Simulation summary

| compound | symmetry | case | experimental value | theory | result |
|---|---|---|---|---|---|
| cubic Ca6Mg19Al4 | F-43m, #216 | - | - | DFT (r2SCAN) | shear modulus 25 GPa; Young's modulus 62 GPa |
| hexagonal Y2NiSi3 | P6/mmm, #191 | - | - | DFT (r2SCAN) | net magnetic moment 0.00 μB/atom |
| tetragonal Zr3Ni12In | P-4m2, #115 | - | - | DFT (r2SCAN) | shear modulus 86 GPa; Young's modulus 223 GPa |
| hexagonal MoTe2 | P6_3/mmc, #194 | (0001)-oriented surface, against: TiO2 | ionisation energy 4.9 eV ((0001) face, photoemission); MoTe2 (P63/mmc): electron affinity 4.14 eV (film, 5.6 nm, UPS valence edge combined with the Tauc gap) | HSE06, as a correction to r2SCAN+rVV10 | ionisation energy by HSE06 4.92 eV; electron affinity by HSE06 3.82 eV |
| rhombohedral Pa2O4F | R-3m, #166 | neutral O-site vacancy (V_O), under oxygen-rich conditions | - | DFT (r2SCAN) | formation energy 5.71 eV |
| orthorhombic LaIr2InN | Cmcm, #63 | (170)-oriented surface | - | DFT (r2SCAN) | work function 3.32 eV |
| triclinic CsWMoO6F | P1, #1 | - | - | r2SCAN+rVV10 | density 5.55 g/cm³; energy above competing phases -2 meV/atom; cohesive energy 5.74 eV/atom |
| Li20Al4H7F25 | R3 | - | - | hybrid DFT (HSE06) | calculated least direct gap 6.96 eV |
| monoclinic CeGe24Si11O72 | P2, #3 | - | - | DFT (r2SCAN) | density 3.38 g/cm³; energy above competing phases 94 meV/atom; cohesive energy 5.41 eV/atom |
| monoclinic BeAl4SbAs3Te | Cm, #8 | - | - | DFT (r2SCAN) | bulk modulus 66 GPa |
| tetragonal CaMgCo2Si2 | P4/nmm, #129 | - | - | r2SCAN+rVV10 | volume 16.7 Å³/atom |
| tetragonal Cs2ScCuP2 | P-4m2, #115 | - | - | r2SCAN+rVV10 | net magnetic moment 0.00 μB/atom |